formula, space group, system, functional, remark, result, experiment
GeSi6, I41/amd, "As-for-Si substitution (As_Si) (site 2 of 3), 4.17% As-doped", DFT (PBEsol), -, theoretical highest occupied to lowest unoccupied eigenvalue gap 0.000 eV, -
CdMg2Te5Zn2, I-4m2, "Sb-for-Mg substitution (Sb_Mg), site fraction 1/6", DFT (r2SCAN), -, total spin magnetic moment of the cell 1 Bohr magnetons; highest spin moment of any atom 0.364 Bohr magnetons, -
HfZr5N6, P-6m2, "neutral Zr-on-Hf antisite, 48-atom cell, from the pure elements", DFT (PBEsol), -, defect formation enthalpy ΔH_f -0.07 eV, -
pyrochlore Nd2O7Sn2, -, -, DFT (r2SCAN), -, highest spin moment of any atom 2.891 Bohr magnetons, "ordered moment = 1.708 μB (pyrochlore, powder, for Nd, 0.06 K, quoted from earlier experiment)"
GaAl2BP4, Amm2, "Pb substituting for Al, 1 in 8", DFT (PBEsol), -, theoretical largest gap near E_F 0.350 eV; theoretical highest occupied to lowest unoccupied eigenvalue gap 0.000 eV, -
CdHgSSe, Pmn21, -, hybrid DFT (HSE06), -, heat of formation -0.51 eV/atom, -
NiVZr, Amm2, "neutral Zr vacancy defect (Va_Zr) (next to 5 Ni, 7 V and 4 Zr), supercell of 36 atoms", DFT (r2SCAN), -, density of states N(E) averaged over approximately E_F ± 0.4 eV 1.115 states/eV per atom, -
AgH4K3, Imm2, -, HSE06+BSE, -, median photon energy of the optical transitions 3.939 eV, -
P2Rh5Sr, Immm, -, DFT (r2SCAN), -, heat of formation -0.77 eV/atom, -
MoSe8TiW2, Pmm2, "neutral Se vacancy defect (Vac_Se) (next to 2 Ti and 1 W), 24-atom supercell, elemental reference states", hybrid DFT (HSE06), doubtful: it includes the strain energy of another functional's geometry, defect formation enthalpy ΔH_f 1.86 eV, -
Ga3NbTi4, I4/mmm, "Ge-for-Ga substitution (Ge_Ga) (14-fold site), site fraction 1/12", SCAN+rVV10, -, density of states N(E) averaged over approximately E_F ± 0.4 eV 0.618 states/eV per atom, -
Mo3Nb, P4/mmm, "neutral Mo vacancy defect (Vac_Mo) (next to 8 Mo), supercell of 32 atoms", DFT (r2SCAN), -, mean radial displacement of the defect's first coordination shell (positive outward) -0.005 angstrom; largest host-atom relaxation distance 0.021 angstrom, -